Computed values

B3LYP gives KAu₂P in I4̄2d, no. 122 (under biaxial strain of +0.75% in the (001) plane) a calculated VBM–CBM gap of 1.98 eV. r2SCAN meta-GGA predicts that BaBiSbB₂O₇ in R3, no. 146 has a formation energy of -2.25 eV/atom. GGA-PBEsol gives orthorhombic iron tetraboride (under biaxial strain of +1.5% in the (001) plane) a volume of 7.2 Å³/atom. In experiments on unstrained FeB4 (Pnnm), the volume is 7.28 Å³/atom (diffraction). r2SCAN meta-GGA predicts that ZnMgSe₂ in Cm, no. 8 (Cm-type ordering) has a volume of 24.4 Å³/atom. GGA-PBEsol predicts that Cu5In2 in Cccm has a K0 of 122 GPa. rev-vdW-DF2 predicts that Na₂Y₂SbCl₅ in I4/mmm, no. 139 (under 1 GPa pressure) has a volume of 28.1 Å³/atom. HSE06 hybrid DFT gives CoCu₁₁ in C2/m, no. 12 a calculated VBM–CBM gap of 0.00 eV. HSE06 hybrid DFT predicts that BaAg₂C₂O₆ in P3̄, no. 147 has a calculated smallest direct gap of 4.790 eV.